DFT results

When scheelite-type KIO₄ is calculated with HSEsol, the length of lattice vector a is 5.721 angstrom and the c-axis lattice parameter is 12.297 angstrom. Measurements on it find a = 5.734, c = 12.655 Å (tetragonal).
We ran PBE on marcasite-type CrSb₂ and found that its length of lattice vector a is 6.040 angstrom, its lattice constant b is 6.907 angstrom and its c-axis lattice parameter is 3.315 angstrom. Experiment gives CrSb2 (Pnnm) a = 6.027, b = 6.874, c = 3.272 Å (diffraction, on the paper's own axes).
When cubic spinel ZnGa₂O₄ is calculated with vdW-DF3-opt2, the length of lattice vector a is 8.392 angstrom. As measured, it has a = 8.34 Å (H1_1 (spinel type), diffraction).
We ran r2SCAN+D3 on Sr(OH)₂ (Pnma) and found that its length of lattice vector a is 9.764 angstrom, its lattice constant b is 3.891 angstrom and its c-axis lattice parameter is 6.011 angstrom.
When claudetite (As2O3) (P21/c) is calculated with r2SCAN+rVV10, the length of lattice vector a is 4.525 angstrom, the lattice constant b is 12.846 angstrom, the c-axis lattice parameter is 6.680 angstrom and the β angle is 127.92 °. Measurements on it find a = 4.546, b = 13.001 Å (X-ray diffraction, on the paper's own axes).
When olivine-type Mg₂GeSe₄ is calculated with r2SCAN+D4, the length of lattice vector a is 13.431 angstrom, the lattice constant b is 7.813 angstrom and the c-axis lattice parameter is 6.319 angstrom.
We ran BLYP on Hf₃Ge₂ (P4/mbm) and found that its length of lattice vector a is 7.246 angstrom and its c-axis lattice parameter is 3.765 angstrom. Measurements on Hf3Ge2 (P4/mbm) find a = 7.06, c = 3.72 Å (U3Si2 type).
We ran BLYP on antifluorite Li2Se (Fm-3m) and found that its length of lattice vector a is 6.074 angstrom. When it is measured, a = 6.005 Å (antifluorite).
When Cs₂Hg₆S₇ (P4₂nm) is calculated with HSE06, the length of lattice vector a is 14.198 angstrom and the c-axis lattice parameter is 4.216 angstrom. Experiment gives it a = 14.063, c = 4.189 Å (tetragonal, 215 K).
We ran HSEsol on orthorhombic LiGaS₂ and found that its length of lattice vector a is 6.498 angstrom, its lattice constant b is 7.830 angstrom and its c-axis lattice parameter is 6.176 angstrom. As measured, it has a = 6.519, b = 7.872, c = 6.238 Å (diffraction, on the paper's own axes).
When chalcopyrite ZnSnAs2 (I-42d) is calculated with LAK, the length of lattice vector a is 5.975 angstrom and the c-axis lattice parameter is 11.985 angstrom. In experiments on it, a = 5.851, c = 11.704 Å (chalcopyrite, 298 K).
We ran rev-vdW-DF2 on RbClO₃ (R3m) and found that its length of lattice vector a is 6.054 angstrom and its c-axis lattice parameter is 8.129 angstrom. Measurements on it find a = 6.089, c = 8.174 Å (298 K, X-ray powder diffraction).